Computed values

ScRhAg2 (I4/mmm) by r2SCAN meta-GGA → V/N 17 A^3/atom
MgZnHfTiN₄ (P2/m, monoclinic), ε_biax = +1.2% in the (001) plane by GGA-PBEsol → V/N 11 A^3/atom
ZrNbVN3 (Cm) by r2SCAN meta-GGA → V/N 11 A^3/atom
Ta₂RuN (P6̄m2, hexagonal) by HSEsol → V/N 13 A^3/atom
Ti₃Te₄S₂ (P1, triclinic) by HSE06+D3(BJ) → V/N 23 A^3/atom
MnHfBr₆ (R3̄, rhombohedral) by HISS → V/N 29 A^3/atom
NbCoNiAl (F4̄3m, cubic) by optB86b-vdW → V/N 13 A^3/atom
GaAlN₂ (Pmmn, orthorhombic), at p = 4 GPa by DFT-LDA → V/N 9 A^3/atom
BaHfAs₂ (P6₃/mmc, hexagonal) by HSE06 hybrid DFT → V/N 26 A^3/atom
CsRbInBr₅ (Pmmm, orthorhombic) by GGA-PBEsol → V/N 39 A^3/atom
TiTeS (Cm, monoclinic) by SCAN+rVV10 → V/N 24 A^3/atom
CdHg3ZnS5 (R3m), at 1.5 GPa by r2SCAN50 → V/N 23 A^3/atom
Ga₅Sb₃N₆As₂ (P3m1, trigonal) by GGA-PBEsol → V/N 16 A^3/atom
Pt (Fm-3m), +2% uniaxial strain along [001] by GGA-PBEsol → V/N 15 A^3/atom [expt.: unstrained Pt (Fm-3m): volume = 15.09 Å³/atom (diffraction)]
Na2MgGeSe4 (I-4), at 1 GPa by GGA-PBEsol (remark: doubtful: it relaxed to a cell whose proportions differ from the given one's by over 8%) → V/N 25 A^3/atom
TaAl₂ (P4/mmm, tetragonal) by PET-OMat-S (machine-learned potential) → V/N 22 A^3/atom